Calculated properties

Crystal & Space group & Case & Method & Remark & Result & experiment \\
\hline
BaPtZnIn & R3m, #160 & - & r2SCAN & - & volume 26.7 A^3/atom & - \\
Ti₃W₂Zn(110) & P4/mmm, #123 & 4.5 Å film & r2SCAN & - & density of electronic states g(E) within roughly 0.2 eV on either side of the Fermi level 1.389 states/eV per atom & - \\
Ta₂Pt(100) & I4/mcm, #140 & 12.7 Å film & r2SCAN & - & density of electronic states g(E) within roughly 0.2 eV on either side of the Fermi level 0.912 states/eV per atom & - \\
PtSe₂ (platinum diselenide) & R3̄m, #166 & - & HSE06+D3 & - & volume 22.6 A^3/atom & PtSe2 (P-3m1): volume 20.18 Å³/atom (diffraction) \\
Ti₄Ir₂Co(0001) & R3̄m, #166 & 13.8 Å film & r2SCAN & - & net magnetization 0.16 μ_B/atom & - \\
BaScIrO₆(112̄0) & P312, #149 & 5.3 Å film & r2SCAN & - & mean nearest-neighbour (NN) spacing 1.888 angstrom; slab thickness between the outermost nuclei 6.175 angstrom; shortest interatomic distance 1.679 angstrom & - \\
TiNbZn₂ & P4/mmm, #123 & point defect Cᵢ[0], 32-atom cell & HSE06 & - & density of electronic states g(E) within roughly 0.4 eV on either side of the Fermi level 0.457 states/eV per atom & - \\
VPt7 & I4/mmm & (100) surface, 3.9 Å film & r2SCAN & - & mean nearest-neighbour (NN) spacing 2.609 angstrom; slab thickness between the outermost nuclei 2.208 angstrom; shortest interatomic distance 2.515 angstrom & - \\
CsRb₃TeSSe₄ & Cm, #8 & - & MACE-MPA-0 (machine-learned potential) & - & E_form -0.81 eV/atom & - \\
Sc₅AgS₈ & I4̄m2, #119 & point defect Se_S (next to 4 Sc), 1 in 16 & BEEF-vdW & doubtful: it includes the strain energy of another functional's geometry & substitutional energy 0.52 eV & - \\
Fe₄Ni(0001) & R3̄m, #166 & 10.0 Å film & PBEsol & doubtful & surface energy 2.94 J/m2 & - \\
InGa₅P₆ & P4̄m2, #115 & point defect V_Ga[0] (site 1 of 3), 24-atom cell & WC & - & calculated largest E_g near the Fermi energy 1.234 eV; calculated highest occupied to lowest unoccupied eigenvalue gap 0.000 eV & - \\
ScMnRuSi₂(100) & I4̄m2, #119 & 5.8 Å film & r²SCAN+rVV10 & - & net magnetization 0.66 μ_B/atom & - \\
Y2AsSb & - & (11-20) film, about 8 Å thick (on the ordered crystal's own axes), with La for the outermost Y & r2SCAN & - & calculated energy gap 0.00 eV & - \\
Sn4BiTe5 & I4/m & S substituting for Te (next to 1 Bi and 5 Sn), 1 in 15 & HSE06 & doubtful: the cells may differ in a second way, such as a distortion that only some of them made, so their differences needn't come from the stated change & density of electronic states g(E) within roughly 0.4 eV on either side of the Fermi level 0.185 states/eV per atom & - \\
Mg4Pt2Ga3 & C2/m & (110) surface, 8.1 Å film & r2SCAN & - & work function 3.72 eV & - \\
zinc-blende cadmium telluride & F4̄3m, #216 & - & r2SCAN & - & calculated largest E_g near the Fermi energy 1.165 eV; calculated highest occupied to lowest unoccupied eigenvalue gap 1.165 eV & band gap 1.56 eV (0 K) \\
Au₄FBr₃ & Cmm2, #35 & point defect V_F[0], 32-atom cell & rVV10 & - & calculated largest E_g near the Fermi energy 0.803 eV; calculated highest occupied to lowest unoccupied eigenvalue gap 0.000 eV & - \\
ZrRuCoGa & F4̄3m, #216 & - & LDA & - & density of electronic states g(E) within roughly 0.2 eV on either side of the Fermi level 0.161 states/eV per atom; mean carrier speed at the Fermi energy 3.419 10⁵ m/s & - \\
Rb₂TcBr₂I₄(110) & C2/m, #12 & 12.3 Å film & HISS & doubtful: it includes the strain energy of another functional's geometry & surface energy 0.04 J/m2 & - \\
Hf2VPt & P4/mmm & (110) surface, 9.2 Å film & PBEsol+DMFT & - & max. long-lived d moment (PM state) 2.200 Bohr magnetons; max. instantaneous d moment 2.739 Bohr magnetons & - \\
CuGa₂AsSe₂ & I4̄m2, #119 & point defect Cl_Se, 1 in 10 & r2SCAN & - & unit-cell edge length a 3.999 angstrom; cell length c 16.90 angstrom; mean dopant–neighbour distance over the 4 closest atoms 2.692 angstrom; change in average atomic volume 1.719 % & - \\
Sn4GeSi3 & P1 & neutral Ge vacancy, 32-atom cell & r2SCAN & - & average outward breathing displacement of the defect's nearest neighbours -0.516 angstrom; maximum host-atom displacement 2.254 angstrom & - \\
AgPdAuSn₄ & P2/m, #10 & - & r²SCAN+SOC & - & density of electronic states g(E) within roughly 0.4 eV on either side of the Fermi level 0.364 states/eV per atom & - \\